PBE+D3(BJ) gives monoclinic Mo1 S1 Se4 Te3 W3 (Pm) a volume of 21.1 Å³/atom.
DFT-PBEsol gives tetragonal lanthanum dicarbide (I4/mmm) a volume of 16.5 Å³/atom. When it is measured, the volume is 16.95 Å³/atom (diffraction).